First-principles data

## FeCoAl2 (P4/mmm, No. 123)
DFT (LDA) results
density of states within about 0.2 eV of the Fermi level: 0.747 states/eV per atom
mean Fermi velocity: 2.837 10⁵ m/s
spin polarisation near the Fermi level: -54.42 %
largest spin moment on one atom: 0.566 μB

## Ag2As2S7 (C2/m), on the lattice of Ag2P2S7
DFT-r2SCAN results
density of states within about 0.4 eV of the Fermi level: 0.511 states/eV per atom

## CeNiMg3Al (Cmcm, No. 63)
DFT (LDA) results
magnetic moment: 0.10 μB per atom

## SiC2O4 (C2/c, No. 15)
r2SCAN+rVV10 results
calculated smallest direct gap: 1.895 eV

## Y3Pt2AuIn3 (P-62m)
DFT-HSE06 results
lowest optical phonon at the zone centre (negative if imaginary): 75.51 cm⁻¹

## PdCo2Ge2 (P4/mbm, No. 127)
DFT-PBEsol results
volume: 12.6 Å³ per atom

## PbCdSe2 (P4/mmm, No. 123), on the lattice of PbHgSe2
DFT-HSE06 results
density of states within about 0.2 eV of the Fermi level: 0.289 states/eV per atom

## Ba3Bi4O9 (R32)
MACE-MPA-0 (machine-learned potential) results
lowest optical phonon at the zone centre (negative if imaginary): 40.61 cm⁻¹

## In2Hf2O7 (C2/m, No. 12)
DD-RSH-CAM results
calculated smallest direct gap: 5.843 eV

## Zr5Ti3Co2Ag6 (I4mm, No. 107), at 10 GPa
EAM (force field) results
volume: 17.0 Å³ per atom

## Cd5ZnSSe5 (P3m1, No. 156), -1% biaxial strain in the (0001) plane
GW (G0W0@r2SCAN) results
calculated smallest direct gap: 1.561 eV

## Fe3PdPtNi7 (Pmmm, No. 47)
r2SCAN+rVV10 results
density of states within about 0.4 eV of the Fermi level: 0.651 states/eV per atom
spin polarisation near the Fermi level: -53.67 %
largest spin moment on one atom: 3.321 μB

## TiGa7 (Fm-3m, No. 225), +1% biaxial strain in the (001) plane
MACE-MPA-0 (machine-learned potential) results
energy relative to the unstrained cell: 1.028 meV/atom
mean in-plane stress, positive in tension: 0.945 GPa

## TlTeS (P21/c, No. 14)
PET-OMAD-S (machine-learned potential) results
formation energy: -0.07 eV per atom

## AlGeSb (P-3m1, No. 164), on the lattice of GaGeSb
DFT-r2SCAN results
density of states within about 0.2 eV of the Fermi level: 0.057 states/eV per atom

## In3Ag2Co2Sb3 (P3m1), -1.2% uniaxial strain along [1-100]
HSEsol+SOC results
density of states within about 0.2 eV of the Fermi level: 0.356 states/eV per atom
energy relative to the unstrained cell: 0.567 meV/atom
uniaxial stress, positive in tension: -0.771 GPa

## bcc Mo, -2.4% uniaxial strain along [001]
spline MEAM (force field) results
energy relative to the unstrained cell: 10.69 meV/atom
uniaxial stress, positive in tension: -9.030 GPa

## VI5 (P-1), at 6 GPa
r2SCAN+D3(BJ) results
density of states within about 0.4 eV of the Fermi level: 0.720 states/eV per atom
spin polarisation near the Fermi level: 40.38 %
largest spin moment on one atom: 1.428 μB

## SrCr2O5 (P21/m)
DFT-HSE06 results
largest spin moment on one atom: 1.661 μB

## NiGeO3 (R32, No. 155), R32 order with 88% unlike pairs
DFT-r2SCAN results
remark: not the ground state
volume: 9.4 Å³ per atom

## CaLaAgSe3 (P21/m)
DFT-PBEsol results
onset of strong absorption (10 per μm): 2.326 eV
reflectance at 589 nm: 31.02 %
refractive index at 589 nm: 3.488
extinction coefficient at 589 nm: 0.286
refractive index at 193 nm: 1.836
extinction coefficient at 193 nm: 1.990

## Zr2Sn3S2Se8 (P3m1, No. 156)
LC-ωPBE results
calculated smallest direct gap: 6.185 eV

## Ta2Ag9Ni (P4/mmm, No. 123)
SevenNet-0 (machine-learned potential) results
remark: doubtful: it relaxed to a cell whose proportions differ from the given one's by over 8%
lowest optical phonon at the zone centre (negative if imaginary): 50.36 cm⁻¹

## NbTa3Co7Cu (P3m1)
PET-OMat-S (machine-learned potential) results
remark: without LO-TO splitting
highest zone-center phonon: 356 cm⁻¹

## Y2RePt3Si4 (P-4m2, No. 115), +4.5% biaxial strain in the (001) plane
v2-sregTM results
density of states within about 0.2 eV of the Fermi level: 0.401 states/eV per atom

## Mn5FeAu2N2 (I4/mmm, No. 139)
DFT-r2SCAN results
magnetic moment: 2.12 μB per atom

## RuNi4Al5 (P3m1), at 2 GPa
CHGNet 0.3.0 (machine-learned potential) results
volume: 13.0 Å³ per atom

## CoNiSi2 (P21, No. 4), +3.6% biaxial strain in the (010) plane
DFT-r2SCAN results
volume: 11.2 Å³ per atom

## Ti2NbMoSi4 (Pmmm, No. 47)
vdW-DF2 results
volume: 16.0 Å³ per atom

## KGaSiS4 (I-4, No. 82), I-4 order with 100% unlike pairs
SevenNet-l3i5 (machine-learned potential) results
volume: 26.1 Å³ per atom

## Mg5Hg3 (Cmmm)
DFT-PBEsol results
volume: 20.5 Å³ per atom
experiment: Mg5Hg3 (P63/mcm): volume 21.90 Å³/atom (diffraction)

## Hf6Zn4InPb (I4/mmm, No. 139), +3% biaxial strain in the (001) plane, other dimensions held
DFT-r2SCAN results
calculated band gap: 0.00 eV